At the PBEsol level, KTlH2I4 (#97) shows an elastic stiffness coefficient c33 of 14.33 GPa, an elastic stiffness coefficient c44 of 4.88 GPa, an isotropic Poisson ratio (VRH) of 0.294, a polycrystalline longitudinal elastic wave velocity vl of 2.128 km s⁻¹, an aggregate shear-wave velocity VS of 1.149 km s⁻¹ and a Debye characteristic temperature from elastic data of 119.8 K.
At the HSE06 level, Cu2As (#129) shows a ΔEf of -0.03 eV/atom.
According to PBEsol+SOC, K2CuF2Br2 (#12) has a maximum local spin moment of 0.592 Bohr magnetons and a largest single-atom μ_orb (magnitude) of 0.102 Bohr magnetons.
According to N12, Sc3Hf2ZrIr6 (#12) has a density of states within about 0.4 eV of the Fermi energy of 0.581 states/eV per atom.
At the DD-RSH-CAM level, ZnAgGaTe3 (Cm) shows a calculated energy gap of 1.07 eV.
According to PBEsol+SOC, RuPt (#123) (remark: without LO-TO splitting) has a maximum zone-center phonon frequency (no LO-TO splitting) of 211 cm^-1.
At the PBEsol level, ZrTa2Rh9 (#164) shows a calculated energy gap of 0.00 eV.
At the r2SCAN level, Pd2Si (#129) shows a density of states within about 0.2 eV of the Fermi energy of 0.126 states/eV per atom, an unscreened plasma energy averaged over polarisation directions of 3.591 eV, an in-plane Drude plasma frequency of 3.713 eV, an ωp ∥ c of 3.334 eV, a direction-averaged ρλ of 29.64 10⁻¹⁶ Ω m² and a ρλ figure of merit for basal-plane transport of 26.96 10⁻¹⁶ Ω m². When Pd2Si (P-62m) is measured, the plasma energy is 2.8 eV (Drude fit to optical constants).
According to PET-OMat-S+D3(BJ) (machine-learned potential), CdI2-type HfS2 (under 4 GPa) has a mean phonon thermal conductivity κph at a temperature of 300 K of 13.77 W/m-K, a phonon thermal conductivity perpendicular to the c-axis at 300 K of 17.42 W/m-K, a lattice thermal conductivity κL along c at 300 K of 6.456 W/m-K and an average lattice thermal conductivity of the isotopically pure crystal at 300 K of 13.91 W/m-K.
At the HSE06 level, CdHg4Se3Te2 (#44) ((001)-plane biaxial strain: -0.8%) shows an energy relative to the unstrained structure of 0.570 meV/atom and an avg. in-plane stress (+ = tension) of -0.355 GPa.
According to r2SCAN, CdInAlTe4 (#82) has an average volume per atom of 35.0 A^3/atom.
At the r2SCAN level, CsRbBr2 (#123) shows a calculated density of 4.147 g cm⁻³, an avg. NN distance rNN of 3.638 Å, a unit-cell parameter a of 4.226 Å, a cell parameter along the c axis of 8.481 Å and a mean distance between the bromine site and the 14 closest atoms of 3.907 Å.
According to MS-PBEl, CoIr3Sb4S4 (#146) has an electron effective mass of 0.50 mₑ.
According to PBEsol, SnGe2Si5 (#156) has a ΔEf of 0.08 eV/atom.
According to HSE06, AuSO4 (#82) has a density of states within about 0.2 eV of the Fermi energy of 0.574 states/eV per atom.
At the LDA level, H (P63/mmc) shows a calculated minimum direct band gap of 6.406 eV. When H2 (solid, P63/mmc) is measured, the optical gap is 11.1 eV (solid hydrogen, absorption edge, approximate).
According to r²SCAN+rVV10, Ru2Si (#139) (keeping the Pt2Si lattice) has a calculated energy gap of 0.00 eV.
At the PBEsol level, Th2As2Se (#164) shows a bulk modulus K of 87 GPa.
At the PBEsol level, KMgZnBO3Cl2 (R3) shows a static dielectric constant of 5.0.
At the r²SCAN+rVV10 level, InFeCl6 (#2) (remark: doubtful) shows an electron effective mass of 2.57 mₑ.
According to optB86b-vdW, rutile RuO2 (+1.5% strain along [100], no Poisson relaxation) has a density of states within about 0.2 eV of the Fermi energy of 0.612 states/eV per atom.
According to r2SCAN, Pb6S3SeTe2 (#12) (shear strain of +5.4% between the [010] and [100] directions) (remark: without LO-TO splitting) has a maximum zone-center phonon frequency (no LO-TO splitting) of 199 cm^-1.
At the optB86b-vdW level, zinc-blende CdSe (-3% [110] uniaxial strain) shows an average volume per atom of 28.8 A^3/atom. In the lab, unstrained CdSe (P63mc) shows a volume of 28.05 Å³/atom (diffraction).
At the PBEsol+DMFT level, Mn4GaAl (#65) ((001)-plane biaxial strain: -3.6%) shows a maximum dynamically screened moment of a d shell in the paramagnetic state of 0.358 Bohr magnetons, a largest instantaneous d-shell magnetic moment of 1.977 Bohr magnetons and a quasiparticle mass enhancement of 1.467.
According to r²SCAN+D3(BJ), Hf2SnS2Se4 (#156) (-1% [11-20] uniaxial strain) has a mean ε_trans of 0.209 %.
According to vdW-DF-cx, MgHgSn2P4 (I-4) (+1.6% uniaxial strain along [001], other dimensions held) has an energy relative to the unstrained structure of 1.734 meV/atom and a uniaxial stress (+ tensile, − compressive) of 1.340 GPa.
According to PBEsol, Hf4Al2SiGe3 (#8) has an average volume per atom of 17.1 A^3/atom.
According to HSE06+D3(BJ), BiSbSeTe2 (#10) (remark: doubtful: the gap is so narrow that the bands may be inverted) has an electron effective mass of 0.07 mₑ.
According to vdW-DF3-opt1, Sr2Y2AgAuSe2Te4 (Amm2) has a calculated energy gap of 0.78 eV.
According to HSE06, Sr2CdO3 (#71) has a calculated minimum direct band gap of 3.549 eV.
At the LDA level, ZrTiAg (I4mm) shows a density of states within about 0.2 eV of the Fermi energy of 0.771 states/eV per atom and a ⟨vF⟩ of 3.164 10⁵ m/s.
According to rev-vdW-DF2, VGe2W3 (#123) has an average volume per atom of 15.2 A^3/atom.